First-principles data

At the DFT-r2SCAN level, cubic HgF2 shows a volume of 14.2 Å³ per atom. Experiment gives it a volume of 14.17 Å³/atom (diffraction). At the OFR2 level, tetragonal Ni3P shows an E_form of -0.42 eV per atom. In the lab, Ni3P (I-4) shows a formation enthalpy of -220.1 kJ/mol (tetragonal, 298 K). At the DFT-PBEsol level, CdSb (Pbca) shows a volume of 28.4 Å³ per atom. When CdSb (Pbca) is measured, the volume is 28.46 Å³/atom (diffraction). At the PET-OMATPES (a learned potential that was trained on r2SCAN), at its own relaxed structure and not DFT's level, Heusler Ru2HfSn (Fm-3m) shows a volume of 16.4 Å³ per atom. At the DFT-HSE06 level, A15 AuNb3 shows a magnetic moment per atom of 0.36 μ_B/atom. At the DFT-PBE level, orthorhombic perovskite ScSmO3 shows a clamped-ion dielectric permittivity ε(∞) of 4.83. According to vdW-DF2, Nd10OSe14 (I41/acd) has a unit-cell edge length a of 16.182 Å and a c of 21.465 Å. Measurements on it find a = 15.598, c = 20.629 Å (293 K, diffraction). At the r2SCAN, at 300 K with vibrations level, CsCl-type AlRu shows a volume of 13.4 Å³ per atom. Experiment gives AlRu (Pm-3m) a volume of 13.39 Å³/atom (diffraction). According to BEEF-vdW, K2O2 (Cmce) has a unit-cell edge length a of 6.900 Å, a b of 7.144 Å and a c of 6.583 Å. Measurements on K2O2 (Cmce) find a = 6.736, b = 7.001, c = 6.479 Å (diffraction, on the paper's own axes). According to HSE06+D3, rock-salt LaN (Fm-3m) has a unit-cell edge length a of 5.229 Å. Measurements on it find a = 5.3 Å (NaCl type). At the vdW-DF-cx level, Ba (Im-3m) shows a rigidity modulus μ of the isotropic aggregate of 6.30 GPa, a Young's modulus (isotropic average) of 15.4 GPa, a ν_iso of 0.223, an elastic stiffness coefficient c11 of 12.7 GPa, an elastic stiffness coefficient c12 of 7.5 GPa and an elastic stiffness coefficient c13 of 7.5 GPa. In experiments on it, the shear modulus is 5 GPa, the Young's modulus is 12.8 GPa (bcc), the Poisson's ratio is 0.28 (bcc), the C11 is 12.6 GPa (single crystal) and the C12 is 8 GPa (single crystal). According to HSE06, corrected for spin-orbit coupling, tetragonal TlSe (I4/mcm) has an E_form of -0.29 eV per atom. Experiment gives it a formation enthalpy of -61.3 kJ/mol (298 K).